Computed values

crystal & space group & system & lab value & theory & calculated band gap [eV] \\
\hline
Sr3ZnN2O & P4/mmm & on the lattice of Ba3ZnN2O & - & GGA-PBEsol & 0.53 \\
ordered ZnS$_{0.75}$Te$_{0.25}$ & No. 160 & - & - & HISS+SOC & 1.23 \\
CaAlGa3O7 & P1 & +1% uniaxial strain along [010] & - & HSE & 4.76 \\
Nb$_{6}$WAl & No. 65 & - & - & r2SCAN+SOC & 0.00 \\
TiPb & Cmcm & - & - & r²SCAN & 0.00 \\
ordered In$_{0.75}$Ga$_{0.25}$P$_{0.5}$Sb$_{0.5}$ & No. 5 & +3% biaxial strain in the (100) plane & - & evGW@r2SCAN & 0.57 \\
WCu$_{4}$Al$_{3}$ & No. 139 & - & - & WC & 0.00 \\
LaAu$_{2}$AgZn$_{2}$ & No. 164 & on the lattice of SrAu2AgZn2 & - & mBEEF & 0.00 \\
GaZn$_{2}$SbSO$_{5}$ & No. 1 & - & - & PBE0 & 2.53 \\
Gd2CN2O2 & P-3m1 & - & - & DD-RSH-CAM & 5.83 \\
Y$_{2}$ScAg & No. 99 & on the lattice of Y2ScZn & - & r2SCAN+SOC & 0.00 \\
VTiRh6 & P4/mmm & - & - & HSEsol & 0.00 \\
Cs$_{2}$Te$_{5}$ & No. 12 & - & - & GGA-PBEsol & 0.22 \\
RbZnI$_{3}$ & No. 36 & - & - & DD-r2SCANH & 5.61 \\
TiIrBi & No. 216 & at 2 GPa & - & HSE & 1.54 \\
ordered Mo$_{0.75}$W$_{0.25}$O$_{3}$ & No. 8 & at 4 GPa & - & GGA-PBEsol & 1.04 \\
Hf$_{2}$IrCu & No. 225 & - & - & GGA-PBEsol & 0.00 \\
Li$_{4}$CdN$_{2}$ & No. 166 & - & - & WC & 0.58 \\
AuCuSi & No. 216 & - & - & r²SCAN & 0.00 \\
TlGaSSe & C2/m & +3% uniaxial strain along [100] & - & DD-r2SCANH & 1.05 \\
ordered MgS$_{0.5}$Se$_{0.5}$ & No. 166 & - & - & LDA & 1.87 \\
CsKGeCl6 & F-43m & - & - & HSE & 3.62 \\
Zr$_{3}$SeTe$_{5}$ & No. 156 & -0.8% biaxial strain in the (0001) plane & - & HSE06+D3(BJ) & 0.00 \\
ordered Hg$_{0.5}$Cd$_{0.5}$C$_{2}$N$_{2}$S$_{2}$ & No. 82 & -1.5% uniaxial strain along [100] & unstrained Hg0.5Cd0.5C2N2S2 (I-4): band gap = 3.27 eV & SCAN0 & 4.48 \\